Q: What does PET-OMAD-S (machine-learned potential) give for Co3PdGeSi3 (space group #146)?
A: The volume is 11.7 Å³ per atom.

Task: estimate the MN12-SX result for C5FeO5 (space group C2/c).
Answer: theoretical smallest direct gap 4.831 eV

Q: What does r2SCAN give for InGeP (space group #186) ((11-20) biaxial strain, ε = -3%)?
A: The density of states within about 0.2 eV of the Fermi level is 0.354 states/eV per atom.

Q: What does rVV10 give for C6H16Cu2N2O12 (space group #2)?
A: The volume is 9.2 Å³ per atom.
When it is measured, the volume is 9.22 Å³/atom (293 K, diffraction).

Q: What does HSE06 give for BaSrHfS4 (space group Cmmm)?
A: The density is 4.724 g/cm³, the mean distance to the nearest neighbour is 2.632 Å, the lattice constant a is 6.966 Å, the lattice constant b is 15.41 Å and the lattice constant c is 6.967 Å.

Task: estimate the HSE06 result for Ni7PtPdFe3 (space group #47).
Answer: theoretical band gap 0.00 eV

Task: estimate the HSE06+BSE result for Ti2Sc2O7 (space group #227) (under 8 GPa).
Answer: refractive index at 589 nm with excitons 2.421

Q: What does r2SCAN give for MnRbSe2 (space group #15)?
A: The net moment is 0.00 μB per atom.

Task: estimate the PBEsol result for Sn2MgSrSe4 (space group #65) ((100) biaxial strain, ε = +3%).
Answer: reflectance at 589 nm 52.76 %, refractive index at 193 nm 1.472 and extinction coefficient at 193 nm 1.915

Q: What does r2SCAN+D3(BJ) give for CISb (space group Pmmn)?
A: The energy of formation is 1.31 eV per atom.

Task: estimate the LDA result for W2Nb2CN2 (space group #5) (chemically ordered, Imm2).
Answer: density of states within about 0.4 eV of the Fermi level 0.387 states/eV per atom

Task: estimate the r2SCAN result for ZrRh4Ga3 (space group R-3m) (+1% biaxial strain in the (0001) plane).
Answer: density of states within about 0.2 eV of the Fermi level 0.554 states/eV per atom, energy relative to the unstrained cell 2.442 meV/atom and mean in-plane stress, positive in tension 2.933 GPa